Q: What does r2SCAN give for the Zr_Ti defect in Ti3NbN4 in Pm-3m (1 of 12 replaced)?
A: The unit cell dimension a is 4.310 Å, the mean distance between the dopant and its 6 nearest neighbours is 2.211 Å and the change in average atomic volume is 1.770 %.

Task: estimate the PET-OMat-S (machine-learned potential) result for the (100) Co2Pt surface in C2/m (d_slab = 11.6 Å).
Answer: E_surf 2.18 J m⁻²

Q: What does PBEsol+SOC give for a neutral Pt vacancy (next to 2 Al and 10 Pt) in Pt7Al in Fm-3m (32-atom cell)?
A: The density of states within about 0.4 eV of the Fermi energy is 0.921 states/eV per atom.

Task: estimate the LDA result for Hg4Sr3ZnO8 in R-3m (remark: doubtful: it includes the strain energy of another functional's geometry).
Answer: ΔH_mix relative to HgZnO2 (R-3m) and HgSrO2 (R-3m) 53.98 meV/atom

Task: estimate the TPSS result for Zn substituting for Mg in MgAl2O4 in Cmcm (1 in 6) (remark: doubtful: it includes the strain energy of another functional's geometry).
Answer: substitution energy 3.04 eV

As measured, ZnSe (F-43m) has a volume of 22.55 Å³/atom (diffraction).
Task: estimate the PBEsol result for zinc selenide (ZnSe) in P4_2/mnm.
Answer: atomic volume 23.5 A^3/atom

Q: What does PET-OMat-S+D3(BJ) (machine-learned potential) give for the Ca_Sn defect in stannite CZTSe (1 of 4 replaced)?
A: The substitution energy is -1.49 eV.

Q: What does optPBE-vdW give for AuInTe2 in I-42m?
A: The calculated smallest valence-to-conduction band gap at the same k-point is 1.115 eV.

Task: estimate the r2SCAN result for the Fe_Ni defect in La2YNi in P4mm (1 of 8 replaced).
Answer: unit cell dimension a 3.497 Å, cell length c 9.357 Å, mean distance between the dopant and its 8 nearest neighbours 2.946 Å and change in average atomic volume -0.353 %

Q: What does LDA give for the (110) Hf2MoRu surface in P4/mmm (d_slab = 11.4 Å)?
A: The density of states within about 0.2 eV of the Fermi energy is 1.136 states/eV per atom.

Q: What does HISS give for the (100) ScAlGe surface in P4/nmm (d_slab = 3.9 Å)?
A: The workfunction is 4.07 eV.

Q: What does PET-MAD-S 1.6 (machine-learned potential) give for the (010) K2BF6 surface in Cm (d_slab = 7.8 Å)?
A: The E_surf is 0.22 J m⁻².